Simulation summary

compound & space group & system & theory & computed band gap [eV] & expt. \\
\hline
tetragonal GaYN$_2$ & P$\bar{4}$m2 & - & PBEsol & 0.37 & - \\
orthorhombic Au$_3$InO$_2$ & Pmma & - & HSE06+D3(BJ) & 0.00 & - \\
gray selenium (Se) & - & ε_[11$\bar{2}$0] = +3%, uniaxial & HSE06@PBE & 1.13 & unstrained Se (grey (trigonal), P3121): band gap 1.8 eV \\
Co2SSb2O & Pm & +1.5% biaxial strain in the (010) plane & PBE & 0.00 & - \\
rhombohedral Cu$_3$LaS$_3$ & R$\bar{3}$ & - & PBEsol & 1.15 & - \\
monoclinic GeSiN$_2$O & Cm & ε_[001] = -1.2%, uniaxial & HSE06@PBE & 5.19 & - \\
Pt$_2$HfSSe$_5$ & - & freestanding sheet & HSE06@PBE & 1.43 & - \\
monoclinic ZnCdMg$_2$O$_4$ & Pm & strained +1.12% in shear between [001] and [010] & PBEsol & 1.09 & - \\
zinc-blende GaAs & F-43m & -2.4% biaxial strain in the (001) plane & HSE06@PBE & 1.00 & unstrained GaAs (zincblende, F-43m): band gap 1.42 eV (298 K) \\
rhombohedral NbTaLi$_2$O$_6$ & R3 & - & PBE+U & 3.39 & - \\
monoclinic Sn$_2$SiGe$_3$N$_8$ & Cm & - & HSE06@PBE & 2.34 & - \\
T-YTaO4 & I41/a & - & HSE06 & 5.94 & YTaO4 (phase not stated): optical gap 5.0 eV (luminescence excitation spectrum) \\
rhombohedral AlInSb$_2$ & R3m & ε$_{biax}$ = +0.75% in the (0001) plane & HSE06@PBE & 1.02 & - \\
tausonite (TiSrO$_3$) & - & ε$_{biax}$ = +1% in the (001) plane & GW (G0W0@LDA) & 3.30 & unstrained TiSrO3 (cubic perovskite, Pm-3m): band gap 3.2 eV \\
hexagonal Sr$_2$BaCl$_6$ & P$\bar{6}$ & ε$_{biax}$ = -3% in the (0001) plane & HSE06@PBE & 6.16 & - \\
2H-WTe2 & P63/mmc & - & HSE06@PBE & 1.16 & WTe2 (1T' monolayer, Pmn21): band gap 0.06 eV (monolayer, film, ARPES) \\